formula  space group  system  experimental value  method  remark  result
Mo4InS8  F-43m  -  -  GGA-PBE  doubtful  density of states N(E) averaged over approximately EF ± 0.4 eV 0.377 states/eV per atom; degree of spin polarisation around EF -15.15 %
Be5Fe2Al4  C2/m  -  -  rSCAN  -  density of states N(E) averaged over approximately EF ± 0.4 eV 0.335 states/eV per atom
NbWMo2S8  Pmm2  -3% biaxial strain in the (010) plane  -  r2SCAN+D3(BJ)  -  density of states N(E) averaged over approximately EF ± 0.4 eV 0.223 states/eV per atom; E_strain 30.57 meV per atom; mean in-plane normal stress in the tension-positive convention -9.441 GPa
FeI2  C2/m  -  FeI2 (P-3m1): ordered moment = 3.7 μB (for Fe)  rVV10  -  density of states N(E) averaged over approximately EF ± 0.4 eV 0.918 states/eV per atom; maximum atom-resolved spin moment 3.337 μB
MnFe2Co3Ni6  Pmm2  -  -  GGA-PBE  -  density of states N(E) averaged over approximately EF ± 0.4 eV 0.914 states/eV per atom; degree of spin polarisation around EF -24.83 %; maximum atom-resolved spin moment 2.973 μB
GeTaCSn  P3m1  at p = 4 GPa  -  GGA-PBEsol  -  density of states N(E) averaged over approximately EF ± 0.4 eV 0.466 states/eV per atom
Si8C5Ge3  Pm  -  -  TPSS  -  density of states N(E) averaged over approximately EF ± 0.4 eV 0.186 states/eV per atom
Pt7Ge2Si2  P3m1  -  -  WC  -  density of states N(E) averaged over approximately EF ± 0.4 eV 0.260 states/eV per atom
Mo3ReS4Se4  P3m1  +2% biaxial strain in the (0001) plane  -  r2SCAN+rVV10  doubtful  density of states N(E) averaged over approximately EF ± 0.4 eV 0.290 states/eV per atom
W8SiCN6  Fmm2  -  -  WC  -  density of states N(E) averaged over approximately EF ± 0.4 eV 0.423 states/eV per atom
SrLa  Cmmm  on the lattice of SrEu  -  r²SCAN  doubtful  density of states N(E) averaged over approximately EF ± 0.4 eV 1.770 states/eV per atom
HfTiVN3  P-3m1  P-3m1-ordered, unlike-pair fraction 0%  -  GGA-PBEsol  -  density of states N(E) averaged over approximately EF ± 0.4 eV 0.503 states/eV per atom; energy relative to the P3m1 ordering 4.330 meV per atom